At the TASK level, ZrCo6P4 (space group P-6m2) shows a DOS within ~0.4 eV of EF of 0.607 states/eV per atom.
According to r2SCAN meta-GGA, Co3Ni2Pt (space group P2/m) (+2.25% uniaxial strain along [010], other dimensions held) has a total magnetic moment per atom of 1.3 μ_B/atom.
According to PET-OMat-S (machine-learned potential), Au2CoPd3Sn8 (space group Pm) has a cell volume per atom of 22 Å3/atom.
According to HSE06+D3, C8H8N18O8 (space group P-1) (+1% biaxial strain in the (001) plane) has a length of lattice vector a of 7.680 Å, a length of lattice vector b of 8.044 Å, a lattice constant c of 7.837 Å, a theoretical density of 1.827 g/cm^3, an average nearest-neighbor distance of 1.191 Å and a minimum first-shell coordination distance d_min of O of 1.217 Å. When C8H8N18O8 (P-1) is measured, a = 7.539, b = 7.872, c = 7.974 Å (single crystal, 85 K, single-crystal X-ray diffraction, on the paper's own axes).
According to MACE-MPA-0 (machine-learned potential), Au2BiInPt (space group P3m1) (remark: without LO-TO splitting) has a highest optical phonon frequency at Γ of 166 cm⁻¹.
According to DFT (PBEsol), Ag3In2 (space group P-3m1) has a cell volume per atom of 20 Å3/atom.
At the HSE06 hybrid DFT level, I3In2Na (space group Immm) shows a length of lattice vector a of 4.777 Å, a length of lattice vector b of 6.904 Å, a lattice constant c of 14.78 Å, a theoretical density of 4.316 g/cm^3 and an average nearest-neighbor distance of 3.348 Å.
At the HISS level, MoPt7 (space group P-6m2) shows a computed energy band gap of 0.0 eV.
At the MACE-MPA-0 (machine-learned potential) level, KNdSe2 (space group R-3m) shows a cell volume per atom of 32 Å3/atom.
According to HSE06 hybrid DFT, Ag3SiTe4 (space group I-42m) has a DOS within ~0.2 eV of EF of 0.556 states/eV per atom.
At the DFT (PBEsol) level, Ni3Pd3V2 (space group Fmmm) shows a bulk modulus K of 219 GPa.
At the QSGW level, LaAlP2O6 (space group R-3m) (at 5 GPa) (remark: doubtful: the k-points may have missed a band edge, or a crossing of bands) shows a computed energy band gap of 6.2 eV.
At the r2SCAN meta-GGA level, CoFe5Ni4 (space group Cmmm) shows a computed energy band gap of 0.0 eV.
According to r²SCAN+rVV10, La4NiPt3Sn2 (space group Cm) has a computed energy band gap of 0.0 eV.
According to DFT (PBEsol), YLa2O4Cl (space group P4/mmm) has a cell volume per atom of 18 Å3/atom.
At the r2SCAN meta-GGA level, Al4CuNb5 (space group P4/mmm) (+0.8% biaxial strain in the (110) plane) shows an out-of-plane strain ε⊥ for the (110) orientation of -1.349 %.
At the TM level, BaSrCo4P8 (space group P4/mmm) (+2% biaxial strain in the (001) plane) shows a 589 nm reflectivity of 44.95 %, an index of refraction at 589 nm of 3.010, an extinction coefficient k at 589 nm of 2.407, an index of refraction at 193 nm of 2.093 and an extinction coefficient k at 193 nm of 1.925.
At the r²SCAN+rVV10 level, Ni3W (space group P63/mmc) (remark: doubtful: it includes the strain energy of another functional's geometry) shows a formation energy of 0.0 eV atom⁻¹.
At the PET-OMat-S (machine-learned potential) level, CoMnSn (space group Cmcm) shows a cell volume per atom of 15 Å3/atom.
At the DFT-LDA level, MgTiZn (space group P4/nmm) (remark: doubtful: it includes the strain energy of another functional's geometry) shows a formation energy of -0.1 eV atom⁻¹.
At the MACE-MPA-0 (machine-learned potential) level, post-perovskite Fe2O3 (space group Cmcm) (-1.6% biaxial strain in the (001) plane) shows a strain energy Es of 5.462 meV atom⁻¹ and an avg. in-plane stress (+ = tension) of -5.473 GPa.
According to Stillinger-Weber (force field), Cd3Se2Te3Zn2 (space group Imm2) has a modulus of rigidity (Hill average) of 21.99 GPa, an isotropic Young's modulus in the Voigt–Reuss–Hill (VRH) scheme of 57.56 GPa, a VRH Poisson's ratio of 0.309, an isotropic aggregate VP of 3.717 km s⁻¹, a vt (polycrystal) of 1.954 km s⁻¹ and an elastic Debye temperature θD of 211.5 K.
According to TM, CaPtRuSi2 (space group I-4m2) has a cell volume per atom of 17 Å3/atom.
At the r2SCAN meta-GGA level, Ge2HgNi8Zn5 (space group Cmmm) (+1.6% biaxial strain in the (001) plane) shows a longest center-to-vertex distance in the Ni coordination polyhedron of 3.045 Å and an out-of-plane strain ε⊥ for the (001) orientation of -2.486 %.